Calculated properties

Within r²SCAN, Cd3Zn2Se3Te2 (R3m) (at 4 GPa) is found to have a mean density of states in a window of roughly ±0.2 eV centred on E_F of 0.208 states/eV per atom.

Within HSE, AgAlSeSO8 (C2/m) (C2/m order with 100% unlike pairs) is found to have a theoretical density of 3.896 g cm⁻³, a ⟨d_NN⟩ of 1.635 angstrom, a lattice constant a of 17.44 angstrom, a b of 5.169 angstrom, a unit-cell parameter c of 8.139 angstrom and an angle between the a and c axes of the conventional cell of 119.7 deg.

YLu2Au3 (P4/mmm) was studied in PET-OMAD-S (machine-learned potential), where its Hill-averaged shear modulus G_H equals 33.79 GPa, its E_Hill equals 90.52 GPa, its elastic modulus C11 equals 133.6 GPa, its elastic modulus C12 equals 73.56 GPa, its elastic modulus C13 equals 73.73 GPa and its elastic modulus C33 equals 136.2 GPa.

C5H13Cl3N2Mn (P21) was studied in LAK (remark: doubtful: it includes the strain energy of another functional's geometry), where its formation enthalpy equals -0.52 eV/atom.

Mo2W5 (R-3m) (on the lattice of Ta2W5) was studied in r²SCAN, where its mean density of states in a window of roughly ±0.2 eV centred on E_F equals 0.442 states/eV per atom, its Hill-averaged shear modulus G_H equals 136.1 GPa, its E_Hill equals 348.5 GPa, its elastic modulus C11 equals 440.3 GPa, its elastic modulus C12 equals 174.0 GPa and its elastic modulus C13 equals 184.3 GPa.

Mo3AgO8 (C2/m) was studied in GGA-PBEsol (remark: doubtful), where its atomic volume equals 24.8 Å³ per atom.

IrAgCu2Al4 (P3m1) was studied in GGA-PBEsol, where its formation enthalpy equals -0.36 eV/atom.

SnH2F2 (C2/c) (at 1 GPa) was studied in r2SCAN+D3(BJ), where its computed minimum direct band gap equals 5.791 eV.

6H-SiC (P6_3mc) (started as P63mc (form 1)) was studied in GFN1-xTB (tight binding), where its atomic volume equals 11.3 Å³ per atom. Experimentally, it has a volume of 10.36 Å³/atom (6-layer polytype, diffraction).

TaWV2Se8 (Imm2) (spins ferromagnetic) was studied in r2SCAN+D3(BJ), where its magnetization M equals 0.17 Bohr magnetons per atom.

Within PBEsol+DMFT, LaNiNb2O7I (P4/mmm) is found to have a largest long-lived d-shell local moment in the paramagnetic state of 1.758 μB and an instantaneous d-shell moment (maximum over sites) of 1.838 μB.

C2N2O6S2 (C2/c) (at 6 GPa) was studied in SevenNet-0+D3(BJ) (machine-learned potential), where its atomic volume equals 10.9 Å³ per atom.

Within rVV10, MgTlAlTe4 (I-4) is found to have an atomic volume of 35.1 Å³ per atom.

Within AK13, MgHg2S2Se (C2) is found to have a computed energy band gap of 1.84 eV.

CaZnO2 (Pmmn) (-2.4% biaxial strain in the (001) plane) was studied in PET-OMAD-S (machine-learned potential), where its atomic volume equals 11.2 Å³ per atom.

gray As (+1.5% uniaxial strain along [11-20]) was studied in r2SCAN+D3(BJ), where its atomic volume equals 21.7 Å³ per atom. In the lab, unstrained As (R-3m) shows a volume of 21.30 Å³/atom (4 K, diffraction).